Computed values

At the HSEsol level, tetragonal LaP2Zn2 (I4/mmm) (keeping the LaCu2P2 lattice) (remark: without LO-TO splitting) shows a highest optical phonon frequency at Γ of 325 cm-1.
According to PBEsol+DMFT, cubic GeMnRhTi (F-43m) ((001) plane strained biaxially by +1.6%) has a maximum long-time d-shell magnetic moment in the paramagnetic phase of 0.131 μB and a largest instantaneous d-shell magnetic moment of 1.832 μB.
At the DFT (PBEsol) level, tetragonal AlBa4InLa2O2 (I4/mmm) shows a lowest zone-center optical phonon frequency (negative if imaginary) of -45.17 cm-1.
According to DFT-LDA, monoclinic BaPbSr2Te4 (P2/m) (remark: doubtful: it includes the strain energy of another functional's geometry) has a heat of formation of -1.37 eV per atom.
According to mBEEF, hexagonal B6Hf2Y (P6/mmm) has an atomic volume of 10.4 A^3/atom.
At the SevenNet-0 (machine-learned potential) level, orthorhombic GaSiTi (Cmcm) ((001) biaxial strain, ε_∥ = +2.4%, ε_⊥ = 0) shows a lowest zone-center optical phonon frequency (negative if imaginary) of 59.19 cm-1.
According to DFT (PBEsol), Al2MgO4 spinel (Fd-3m) (-1.5% [111] uniaxial strain) (remark: without LO-TO splitting) has a highest optical phonon frequency at Γ of 754 cm-1. In experiments on unstrained Al2MgO4 (cubic spinel, Fd-3m), the highest zone-centre phonon is 782 cm⁻¹ (single crystal, Raman spectroscopy).
At the rev-vdW-DF2 level, tetragonal PRu2Zn (P4/mmm) shows a lowest zone-center optical phonon frequency (negative if imaginary) of 73.91 cm-1.
According to optPBE-vdW, hexagonal GaInO3 ((11-20) plane strained biaxially by +1.6%) has an atomic volume of 12.3 A^3/atom. When unstrained GaInO3 (P63/mmc) is measured, the volume is 11.42 Å³/atom (diffraction).
According to hybrid DFT (HSE06), Co2HfGa (P4/mmm) (+3% biaxial strain in the (001) plane, other dimensions held) has a DOS near E_F (about ±0.2 eV) of 0.390 states/eV per atom, an average band velocity magnitude at E_F of 4.453 10⁵ m/s, an energy relative to the unstrained structure of 29.76 meV atom⁻¹ and an average in-plane normal stress (+ tensile, − compressive) of 11.09 GPa.
At the HSE12s+SOC level, La6Cu3Ni (Amm2) (+0.5% uniaxial strain along [010]) shows an atomic volume of 27.7 A^3/atom.
According to MACE-MPA-0 (machine-learned potential), cubic Fe2InTa (Fm-3m) has an isotropic aggregate V_P of 4.907 km/s, a speed of sound (shear waves, polycrystal) of 2.541 km/s and a Debye temperature from elastic wave velocities of 345.3 K.
According to TASK, tetragonal LaNbO6Pb2 (I4/m) has a hole effective mass m_h* harmonically averaged over directions of 0.691 m_0.
At the DFT (r2SCAN) level, monoclinic HgMgS4Sn2 (P2/m) shows an atomic volume of 22.0 A^3/atom.
According to DFT (PBEsol), AlGaPSb (Pmc21) has a Hill shear modulus of 36.34 GPa, a modulus of elasticity (Hill average) of 92.12 GPa, a maximum zone-centre vibrational frequency of the computational cell of 429.5 cm-1, an alloy formation enthalpy from the Pmc21 parent compounds Al2PSb and Ga2PSb of 7.308 meV atom⁻¹, a VRH Poisson's ratio of 0.268 and a calculated Vickers hardness (empirical relation) of 5.487 GPa.
According to DFT (r2SCAN), monoclinic CdMg3O4 (C2/m) has an electron effective mass m* of 0.32 m_0.
At the r2SCAN+SOC level, cubic MgMo2O4 (Fd-3m) (under 3 GPa) shows a DOS near E_F (about ±0.4 eV) of 0.462 states/eV per atom.
According to DFT (r2SCAN), SrMg6Y (P4/mmm) has a mass per unit volume of 2.419 g/cm3, a mean NN distance of 3.299 Å, an a of 6.805 Å, a cell length c of 4.778 Å and a mean bond length between the Sr site and its 12 nearest neighbours of 3.455 Å.
According to r2SCAN+SOC, tetragonal NbRu6Ta (P4/mmm) has an atomic volume of 14.5 A^3/atom.
At the r2SCAN50 level, hexagonal perovskite BaNiO3 ((0001) plane strained biaxially by +2%) shows a computed lowest direct bandgap of 6.125 eV.
At the DFT (PBEsol) level, Ba2Bi2O2S3 (C2/m) shows a static dielectric constant ε_0 of 40.6.
At the optB88-vdW level, triclinic Br4GaHg (P-1) shows an atomic volume of 31.8 A^3/atom.
According to PET-OMat-S (machine-learned potential), zinc-blende GeSi (F-43m) (+1.5% [110] uniaxial strain) has an atomic volume of 22.1 A^3/atom.
At the BEEF-vdW level, tetragonal Sn2Ti (I4/mmm) shows a product of resistivity and electron mean free path in the ab plane of 9.320 10⁻¹⁶ Ω m² and a (ρλ)_c of 10.08 10⁻¹⁶ Ω m².
According to hybrid DFT (HSE06), monoclinic Al3As2InPSb (Pm) has an electron effective mass m* of 0.15 m_0.
At the DFT (r2SCAN) level, rhombohedral HgSe3Te4Zn6 (R3m) shows an atomic volume of 26.9 A^3/atom.
According to TM, tetragonal VW2 (I4/mmm) (sheared by +3% between the [001] and [110] axes) has a DOS near E_F (about ±0.2 eV) of 0.466 states/eV per atom, an average band velocity magnitude at E_F of 6.515 10⁵ m/s, an energy relative to the unstrained structure of 4.094 meV atom⁻¹ and a shear component of the stress tensor of 3.160 GPa.
At the MS-B86bl level, cubic InPdSn (F-43m) shows a heat of formation of -0.47 eV per atom.
According to PET-MAD-S 1.6+D3(BJ) (machine-learned potential), HgAlSI (P3m1) has a heat of formation of -0.76 eV per atom.
At the DFT (PBEsol) level, tetragonal Fe2MgPSi (I4mm) (keeping the CdFe2SiP lattice) shows a lowest zone-center optical phonon frequency (negative if imaginary) of 180.1 cm-1.
At the hybrid DFT (HSE06) level, Ba4Se3SI4 (C2) shows a mass per unit volume of 4.648 g/cm3, a mean NN distance of 3.017 Å, an a of 19.36 Å, a unit cell dimension b of 6.284 Å, a cell length c of 8.331 Å and a β angle of the conventional unit cell of 110.8 °.
According to DFT (PBEsol), Sr2Ag2MgO2Se2 (I4/mmm) has a heat of formation of -1.71 eV per atom.